Simulation summary

At the r2SCAN+SOC level, the (010) surface of Y5S6 in C2/m (5.8 Å film) (remark: doubtful: it includes the strain energy of another functional's geometry) shows a surface energy σ of 1.53 J/m².
According to HSE06, Ag2CuAl2 in Imm2 has an electronic DOS in a window of about ±0.2 eV centered on the Fermi energy of 0.264 states/eV per atom.
At the LDA level, the (110) surface plane of TiRhAs in F-43m (film thickness 4.1 Å) shows an electron affinity χ of 4.22 eV.
According to PET-OMAD-S (machine-learned potential), Hf substituting for Zr in ZrTe3 in P21/m (1 in 8) (remark: doubtful: it includes the strain energy of another functional's geometry) has a ΔE_sub of 0.35 eV.
At the OFR2 level, a neutral Ge vacancy (next to 2 Ge, 1 Si and 1 Sn) in Sn4Ge3Si9 in Pm (32-atom cell, from the pure elements) (remark: doubtful: it includes the strain energy of another functional's geometry) shows a defect formation energy of 1.85 eV.
At the r²SCAN level, Ti5Ni3 in P4/mmm shows a computed energy band gap of 0.00 eV.
At the SevenNet-0 (machine-learned potential) level, SrCa2LaNi8 in R3m shows a V/N of 16.1 Å^3/atom.
According to SevenNet-0 (machine-learned potential), Au3Zn in P-6m2 has a V/N of 17.6 Å^3/atom. In the lab, Au3Zn (Cmce) shows a volume of 16.26 Å³/atom (diffraction).
According to AM05, ordered CsK0.5Na0.5AuAs in Pm (remark: doubtful: it includes the strain energy of another functional's geometry) has a ΔE_mix vs. Pm K3NaAu2As2 and Pm Cs3NaAu2As2 of 14.55 meV per atom.
At the LDA level, UGeTe in I4/mmm shows a computed energy band gap of 0.00 eV.
At the PET-OMat-S (machine-learned potential) level, Sc4IrNi2Cu in R-3m shows a ΔH_f of -0.60 eV per atom.
At the MACE-MPA-0 (machine-learned potential) level, HfTaN in P4/nmm shows a second-order elastic constant C44 of 125.4 GPa, a polycrystalline Poisson's ratio ν (Hill average) of 0.305, a longitudinal sound velocity v_l (polycrystalline) of 5.267 km/s, an aggregate shear-wave velocity V_S of 2.791 km/s and a θ_D from the mean sound velocity of 386.4 K.